DFT results

1. TlSeO$_{2}$F (P2$_{1}$/m), same cell size and shape as KSeO$_{2}$F: r2SCAN average electron effective mass 0.82 m_e
2. CH$_{7}$N$_{7}$O$_{4}$ (Pc), +1.2% (001) biaxial strain: r²SCAN+D3(BJ) (remark: doubtful) m$_{h}$* (harmonic average over directions) 4.967 m_e
3. delafossite silver aluminate (R$\bar{3}$m): HSE06+BSE E$_{b}$^exc of the direct-exciton ground state 0.415 eV, energy of the first bright exciton 3.928 eV, strong optical absorption onset E$_{onset}$ at 10 μm⁻¹ 3.699 eV, reflectivity R(λ = 589 nm) 17.90 %, refractive index at 589 nm 2.467
4. C$_{6}$H$_{4}$F$_{4}$Br$_{2}$P$_{2}$ (P$\bar{1}$): rVV10 average electron effective mass 2.56 m_e
5. Na$_{2}$Sn$_{2}$O$_{5}$ (C2/m): mBJ average electron effective mass 0.49 m_e
6. α-Bi$_{2}$SeO$_{5}$: HSE06+D3(BJ) calculated band gap 4.09 eV
7. Cl$_{3}$F (Cmc2$_{1}$): HSE06+D3 calculated direct gap E$_{g}$,dir 4.580 eV, m$_{h}$* (harmonic average over directions) 4.989 m_e
8. FeSi-type chromium monogermanide, tetrahedral spin order: PBEsol V/N 12.9 A^3/atom
9. CoIr$_{3}$ (I4/mmm), same cell size and shape as CoPt$_{3}$: PBEsol magnetic moment per atom 0.46 μ_B/atom
10. Mo$_{2}$RhNi (P4/mmm): HSE06 V/N 13.5 A^3/atom
11. TiFeAs (P$\bar{6}$2m): PBEsol lattice constant a 6.091 angstrom, unit-cell edge length c 3.673 angstrom, mass density 7.540 g/cm³, nearest-neighbor distance averaged over all atoms 2.427 angstrom
12. cubic ScPb$_{2}$TaO$_{6}$ (Fm$\bar{3}$m), pressure: 12 GPa: AM05 average electron effective mass 0.26 m_e
13. C$_{6}$H$_{6}$Cl$_{6}$FeO$_{9}$Ru$_{2}$ (P$\bar{1}$), pressure: 1.5 GPa: HSE06 calculated band gap 3.13 eV
14. ordered In$_{0.75}$Ga$_{0.25}$P (I$\bar{4}$2m): r2SCAN elastic stiffness coefficient c$_{33}$ 106.8 GPa, elastic stiffness coefficient c$_{44}$ 51.73 GPa, Hill-averaged Poisson ratio 0.270, H$_{V}$ (empirical estimate) 5.940 GPa, polycrystalline P-wave velocity 5.205 km s⁻¹, transverse elastic wave velocity in the polycrystal 2.922 km s⁻¹
15. WAlO4 (Cmmm), +1.5% biaxial strain in the (001) plane: HSE06 near-Fermi-level density of states (DOS, window half-width ≈ 0.2 eV) 0.056 states/eV per atom, strain energy 7.256 meV/atom, mean in-plane normal stress in the tension-positive convention 7.763 GPa
16. La$_{4}$SnAsTe$_{2}$ (P2/m): r2SCAN near-Fermi-level density of states (DOS, window half-width ≈ 0.2 eV) 0.335 states/eV per atom
17. Cu3Au-type TiPt$_{3}$, under uniaxial strain of -3% in the [110] direction: vdW-DF3-opt2 (remark: doubtful) near-Fermi-level density of states (DOS, window half-width ≈ 0.2 eV) 0.480 states/eV per atom
18. AlWN3 (Pmc21): r2SCAN m$_{h}$* (harmonic average over directions) 0.859 m_e, median optical transition energy E$_{med}$ 5.621 eV
19. AuSn$_{4}$InSb$_{4}$ (P2), under uniaxial strain of -1% in the [001] direction: HSE06 (remark: doubtful) near-Fermi-level density of states (DOS, window half-width ≈ 0.2 eV) 0.423 states/eV per atom
20. CaSn$_{2}$Te$_{3}$ (P$\bar{3}$m1), +2% (0001) biaxial strain: PBEsol V/N 32.0 A^3/atom
21. CaAt$_{2}$ (calcium astatide) (P$\bar{3}$m1), +3% (0001) biaxial strain: MS1 m$_{h}$* (harmonic average over directions) 0.630 m_e
22. V8W (I4/mmm): PET-OMAD-S (machine-learned potential) V/N 13.3 A^3/atom
23. Cd$_{3}$STe$_{2}$ (Imm2), same cell size and shape as Hg$_{3}$STe$_{2}$: r²SCAN0 calculated band gap 2.33 eV
24. MgAg$_{2}$GeSe$_{4}$ (Ama2): sX-LDA median optical transition energy E$_{med}$ 5.196 eV
25. RbCrS$_{2}$O$_{8}$ (P$\bar{3}$): PBEsol magnetic moment per atom 0.25 μ_B/atom; vs observed: saturation moment per atom = 0.25 μB (powder, 1.8 K, magnetisation against field)
26. CoPtNi$_{2}$Si$_{5}$ (Imm2): r2SCAN near-Fermi-level density of states (DOS, window half-width ≈ 0.2 eV) 0.368 states/eV per atom
27. Au$_{8}$In$_{2}$Bi (P$\bar{1}$): MACE-MPA-0 (machine-learned potential) (remark: doubtful) V/N 20.9 A^3/atom
28. Zn$_{4}$Hg$_{3}$Se$_{3}$Te$_{4}$ (R3m): SG4 formation enthalpy -0.28 eV per atom
29. Co$_{3}$CuAl$_{3}$ (R3m), under uniaxial strain of +1.5% in the [0001] direction: EAM (force field) (remark: doubtful: it relaxed to a cell whose proportions differ from the given one's by over 8%) V/N 13.5 A^3/atom
30. ordered BeZnS$_{0.5}$Te$_{1.5}$ (Pmm2), pressure: 1.5 GPa: HSE06 strong optical absorption onset E$_{onset}$ at 10 μm⁻¹ 3.837 eV, reflectivity R(λ = 589 nm) 20.79 %, refractive index at 589 nm 2.676, k (589 nm) 0.000, refractive index at 193 nm 2.687, k (193 nm) 2.787
31. zircon-type ZrSiO$_{4}$, +1% (110) biaxial strain: HSE06 (110) out-of-plane strain -1.185 %
32. ordered Cd$_{0.8}$Hg$_{0.2}$O (I4/m): MS-PBEl near-Fermi-level density of states (DOS, window half-width ≈ 0.2 eV) 0.143 states/eV per atom